First-principles data

Compound & Symmetry & System & Method & Remark & Result & observed \\
\hline
InAl$_{5}$N$_{5}$As & P3m1 & S$_\text{N}$ defect (site 1 of 5), 1 of 15 replaced & r2SCAN meta-GGA & - & lattice parameter along the a axis 3.341 Å; c lattice constant 16.45 Å; mean dopant–neighbour distance over the 4 closest atoms 2.354 Å; relative change in volume per atom 3.496 % & - \\
SiBiTe3 & P-31m & - & r2SCAN+D3(BJ) & - & lattice parameter along the a axis 7.291 Å; c lattice constant 7.312 Å; density 6.116 g cm⁻³; mean distance to the closest neighbouring atom 2.607 Å; average distance between Si and its 4 nearest neighbours 2.468 Å & - \\
CuGaSiSe$_{4}$ & I$\bar{4}$ & Zn$_\text{Ga}$ defect, 1 of 5 replaced & r2SCAN meta-GGA & - & lattice parameter along the a axis 5.636 Å; c lattice constant 10.26 Å; mean dopant–neighbour distance over the 4 closest atoms 2.448 Å; relative change in volume per atom 0.081 % & - \\
NbVO$_{5}$ & Pnma & Ir$_\text{Nb}$ defect, 1 of 4 replaced & r2SCAN meta-GGA & - & lattice parameter along the a axis 11.84 Å; cell parameter along the b axis 5.525 Å; c lattice constant 6.917 Å; mean dopant–neighbour distance over the 6 closest atoms 1.918 Å; relative change in volume per atom -1.992 % & - \\
Al$_{5}$PSb$_{2}$As$_{2}$ & P1 & Te$_\text{Sb}$ defect (site 1 of 2), 1 of 6 replaced & r2SCAN meta-GGA & - & lattice parameter along the a axis 4.120 Å; cell parameter along the b axis 5.839 Å; c lattice constant 10.88 Å; mean dopant–neighbour distance over the 4 closest atoms 2.722 Å; relative change in volume per atom -0.325 % & - \\
Mo$_{2}$P$_{3}$ & C2/m & - & r2SCAN meta-GGA & - & lattice parameter along the a axis 12.78 Å; cell parameter along the b axis 3.182 Å; c lattice constant 9.295 Å; density 6.094 g cm⁻³; mean distance to the closest neighbouring atom 2.377 Å; cell angle beta (conventional cell) 124.8 degrees & - \\
WMoSSe$_{2}$Te & P3m1 & - & r2SCAN+D3(BJ) & - & lattice parameter along the a axis 3.320 Å; c lattice constant 26.33 Å & - \\
CaNi$_{2}$P$_{4}$ & Fddd & - & r2SCAN meta-GGA & - & lattice parameter along the a axis 5.133 Å; cell parameter along the b axis 9.252 Å; c lattice constant 19.02 Å; density 4.138 g cm⁻³; mean distance to the closest neighbouring atom 2.312 Å; minimum atomic pair distance r$_{min}$ 2.188 Å & - \\
Ag$_{2}$Te$_{2}$Se & P$\bar{1}$ & Pb$_\text{Ag}$ defect (next to 3 Ag and 5 Te), 1 of 12 replaced & DFT (PBEsol) & - & lattice parameter along the a axis 4.735 Å; cell parameter along the b axis 7.695 Å; c lattice constant 7.649 Å; mean dopant–neighbour distance over the 8 closest atoms 3.258 Å; relative change in volume per atom 6.000 % & - \\
sanmartinite (ZnWO$_{4}$) & - & Te$_\text{Zn}$ defect, 1 of 4 replaced & r2SCAN meta-GGA & - & lattice parameter along the a axis 4.777 Å; cell parameter along the b axis 5.657 Å; c lattice constant 5.094 Å; mean dopant–neighbour distance over the 6 closest atoms 2.179 Å; relative change in volume per atom 4.608 % & - \\
LaScAl$_{2}$ & Fm$\bar{3}$m & Y$_\text{Sc}$ defect, 1 of 8 replaced & r2SCAN meta-GGA & - & lattice parameter along the a axis 7.222 Å; mean dopant–neighbour distance over the 8 closest atoms 3.174 Å; relative change in volume per atom 1.204 % & - \\
Hf$_{3}$Zr$_{2}$S$_{9}$Se & P3m1 & Cl$_\text{S}$ defect (site 7 of 9), 1 of 27 replaced & r2SCAN+D3(BJ) & - & lattice parameter along the a axis 3.654 Å; c lattice constant 29.52 Å; mean dopant–neighbour distance over the 3 closest atoms 2.705 Å; relative change in volume per atom -0.125 % & - \\
Hf$_{3}$N$_{2}$O$_{3}$ & Cmc2$_{1}$ & P$_\text{N}$ defect (3-fold site), 1 of 8 replaced & r2SCAN meta-GGA & - & lattice parameter along the a axis 3.919 Å; cell parameter along the b axis 10.78 Å; c lattice constant 10.78 Å; mean dopant–neighbour distance over the 3 closest atoms 2.504 Å; relative change in volume per atom 1.623 % & - \\
Pd$_{3}$PtGe$_{2}$ & C2/c & - & r2SCAN meta-GGA & - & lattice parameter along the a axis 7.672 Å; cell parameter along the b axis 12.80 Å; c lattice constant 5.417 Å; density 11.63 g cm⁻³; mean distance to the closest neighbouring atom 2.443 Å; cell angle beta (conventional cell) 134.9 degrees & - \\
CoPtPdNi & I-4m2 & - & DFT (PBEsol) & - & lattice parameter along the a axis 3.761 Å; c lattice constant 7.220 Å; density 13.63 g cm⁻³; mean distance to the closest neighbouring atom 2.606 Å; minimum atomic pair distance r$_{min}$ 2.606 Å & - \\
CaIrO$_{3}$ & Cmcm & - & r2SCAN meta-GGA & - & lattice parameter along the a axis 3.175 Å; cell parameter along the b axis 9.759 Å; c lattice constant 7.268 Å & a = 3.147, b = 9.859 Å (post-perovskite, Cmcm setting, diffraction, on the paper's own axes) \\
MnFeAs & F$\bar{4}$3m & Mo$_\text{Mn}$ defect, 1 of 8 replaced & r2SCAN meta-GGA & doubtful & lattice parameter along the a axis 5.579 Å; mean dopant–neighbour distance over the 4 closest atoms 2.396 Å; relative change in volume per atom -0.458 % & - \\
CaMgY$_{2}$ & P4mm & Zr$_\text{Ca}$ defect, 1 of 8 replaced & r2SCAN meta-GGA & - & lattice parameter along the a axis 3.631 Å; c lattice constant 9.629 Å; mean dopant–neighbour distance over the 12 closest atoms 3.477 Å; relative change in volume per atom -2.785 % & - \\
PdCuZn$_{2}$ & P4/mmm & Pt$_\text{Pd}$ defect, 1 of 8 replaced & r2SCAN meta-GGA & - & lattice parameter along the a axis 3.847 Å; c lattice constant 3.594 Å; mean dopant–neighbour distance over the 12 closest atoms 2.662 Å; relative change in volume per atom 0.109 % & - \\
TaCu$_{3}$Zn$_{2}$ & P4/mmm & Ti$_\text{Ta}$ defect, 1 of 4 replaced & r2SCAN meta-GGA & - & lattice parameter along the a axis 2.813 Å; c lattice constant 9.975 Å; mean dopant–neighbour distance over the 12 closest atoms 2.746 Å; relative change in volume per atom -0.420 % & - \\
MgAs2 & I4122 & - & r2SCAN meta-GGA & - & lattice parameter along the a axis 7.946 Å; c lattice constant 4.602 Å & - \\
YPtGa$_{4}$ & Cmcm & - & r2SCAN meta-GGA & - & lattice parameter along the a axis 4.237 Å; cell parameter along the b axis 15.34 Å; c lattice constant 6.698 Å; density 8.590 g cm⁻³; mean distance to the closest neighbouring atom 2.597 Å; minimum atomic pair distance r$_{min}$ 2.458 Å & - \\
La$_{2}$Pd$_{4}$Ga$_{3}$Si & C222 & - & r2SCAN meta-GGA & - & lattice parameter along the a axis 6.224 Å; cell parameter along the b axis 6.242 Å; c lattice constant 9.941 Å & - \\
Na$_{2}$Ga$_{2}$O$_{2}$SSe & Pm & Li$_\text{Na}$ defect (4-fold site), 1 of 8 replaced & r2SCAN meta-GGA & - & lattice parameter along the a axis 5.595 Å; cell parameter along the b axis 3.717 Å; c lattice constant 7.297 Å; mean dopant–neighbour distance over the 2 closest atoms 1.982 Å; relative change in volume per atom -0.742 % & - \\